Within SCAN+rVV10, AuCuFe₂O₄ (P6̄m2, #187) ((0001)-plane biaxial strain: -2.4%) is found to have a density of states within about 0.2 eV of the Fermi level of 0.341 states/eV per atom, a spin polarisation near the Fermi level of -55.72 %, a largest spin moment on one atom of 4.059 μB, an energy relative to the unstrained cell of 12.20 meV/atom and a mean in-plane stress, positive in tension of -6.654 GPa.

Sc₃PbO (Pm3̄m, #221) was studied in DFT-PBEsol, where its volume equals 17.3 Å³/atom.

Ti₄NiAg (P4/mmm, #123) ((110)-plane biaxial strain: -1%) was studied in PET-OMat-S (machine-learned potential), where its energy relative to the unstrained cell equals 1.883 meV/atom and its mean in-plane stress, positive in tension equals -1.897 GPa.

V2PdHgS4 (P312) was studied in DFT-PBEsol, where its formation energy equals -0.80 eV/atom.

Within SevenNet-0 (machine-learned potential), BaPbSc₄O₈ (F4̄3m, #216) is found to have a volume of 15.1 Å³/atom.

Within PET-OMAD-S (machine-learned potential), fcc Ir (Fm-3m) (+3% biaxial strain in the (110) plane) is found to have a volume of 14.7 Å³/atom. When unstrained Ir (Fm-3m) is measured, the volume is 14.15 Å³/atom (diffraction).

Within r2SCAN+SOC, ZrFe₂Ge (Fm3̄m, #225) is found to have a computed smallest direct gap of 0.543 eV.

BaLaZnNbO6 (P1) was studied in DFT-PBEsol, where its formation energy equals -2.80 eV/atom.

Within WC, TaNbC₂ (P6̄m2, #187) (remark: doubtful) is found to have a mean Fermi velocity of 4.399 10⁵ m/s.

Mn3Pd7 (C2/m) (spins ferromagnetic) was studied in DFT-PBEsol, where its lattice constant a equals 13.94 Å, its lattice constant b equals 3.911 Å, its lattice constant c equals 5.433 Å, its density equals 10.49 g/cm³, its mean distance to the nearest neighbour equals 2.655 Å and its β of the conventional cell equals 103.5 °.

BaPt₂B₂ (I4/mmm, #139) was studied in DFT (r2SCAN), where its volume equals 17.8 Å³/atom.

Within DFT-PBEsol, Sc₃Al₃WO₁₂ (R3, #146) is found to have a volume of 10.4 Å³/atom.

MgHg₂ZnS₄ (R3m, #160) was studied in DFT-PBEsol, where its formation energy equals -0.62 eV/atom.

Within PET-OMat-S (machine-learned potential), antiperovskite Fe₃CuN (remark: without LO-TO splitting) is found to have a highest zone-center phonon of 595 cm-1.

InSbCl₆ (C2/m, #12) was studied in hybrid DFT (HSE06) (remark: doubtful: it includes the strain energy of another functional's geometry), where its formation energy equals -0.93 eV/atom.

PtNi₃O₆ (R3, #146) was studied in DFT-PBEsol (remark: not the ground state), where its largest spin moment on one atom equals 1.245 μB.

NiCd₃ (Pm3̄m, #221) was studied in LDA (VWN), where its density of states within about 0.2 eV of the Fermi level equals 0.420 states/eV per atom and its mean Fermi velocity equals 8.523 10⁵ m/s.

Within SevenNet-l3i5 (machine-learned potential), tetragonal YNbO₄ (I4₁/a, #88) (under an applied pressure of 2 GPa) is found to have a volume of 12.7 Å³/atom. Experiment gives YNbO4 (C2/c) at ambient pressure a volume of 12.22 Å³/atom (diffraction).

Within MACE-MPA-0 (machine-learned potential), Mn₂Fe₃Pt₃ (R3m, #160) is found to have a bulk modulus of 134 GPa.

B20 PtAl (P213) (+1.5% uniaxial strain along [110]) was studied in HSEsol, where its density of states within about 0.2 eV of the Fermi level equals 0.150 states/eV per atom, its energy relative to the unstrained cell equals 2.218 meV/atom and its uniaxial stress, positive in tension equals 3.397 GPa.

Ga4Al3As7 (C2) (C2 order with 48% unlike pairs) was studied in DFT-PBEsol, where its energy relative to the C2 order with 62% unlike pairs equals -0.702 meV/atom.

Zr₂C (P3̄m1, #164) was studied in AM05, where its computed band gap equals 0.00 eV.

NdBiSbO₄Br (I4/mmm, #139) was studied in DFT-PBEsol, where its magnetic moment equals 0.37 μB/atom.

CoGaGe (Pnma) (-2.25% biaxial strain in the (001) plane) was studied in MACE-MPA-0 (machine-learned potential), where its energy relative to the unstrained cell equals 8.857 meV/atom and its mean in-plane stress, positive in tension equals -4.401 GPa.